Q: What does MACE-MPA-0 (machine-learned potential) give for a neutral La vacancy in La2MnZnN (P4/mmm) (30-atom cell, from the pure elements)?
A: The formation energy E_f is 2.9 eV.

Task: estimate the r2SCAN result for β-cristobalite SiO2 (I-42d, No. 122).
Answer: volume per atom 15 Å³ per atom
Experimentally, SiO2 (P3221) has a volume of 12.55 Å³/atom (diffraction).

Task: estimate the HSE06 result for a neutral Sn vacancy (6-fold site) in La2Ag2Sn3 (P21/m) (28-atom cell, from the pure elements) (remark: doubtful: it includes the strain energy of another functional's geometry).
Answer: formation energy E_f 2.3 eV

Q: What does GAM give for an As_Si center (site 2 of 3) in vanadium nickel silicide (VNi2Si3) (R3m, No. 160) (1 in 12)?
A: The N(E) within ~0.4 eV of E_F is 0.549 states/eV per atom.

Q: What does DD-PBE0 give for an O_i⁰ center in lanthanum bismuth oxide (LaBiO3) (P2_1/c, No. 14) (40-atom cell)?
A: The calculated widest DOS gap near the Fermi level E_F is 2.549 eV and the calculated electronic gap between occupied and empty levels is 0.959 eV.

Q: What does r2SCAN+rVV10 give for a neutral Ni vacancy (site 5 of 5) in PtPd2Ni5 (Pmm2) (32-atom cell) (remark: doubtful: the cells may be in different spin or electronic states, so their differences needn't come from the stated change)?
A: The N(E) within ~0.4 eV of E_F is 1.054 states/eV per atom, the spin polarization P close to the Fermi level is -69.22 % and the total spin magnetic moment of the cell is 20.33 μ_B.

Task: estimate the HSE06 result for a V_Rh⁰ center (10-fold site) in intermetallic CuRh2Sn2 (Pmma, No. 51) (30-atom cell).
Answer: N(E) within ~0.4 eV of E_F 0.359 states/eV per atom

Task: estimate the OFR2 result for Sc4Mo4B3C3 (P-1) (remark: doubtful: it includes the strain energy of another functional's geometry).
Answer: ΔE_f -0.4 eV per atom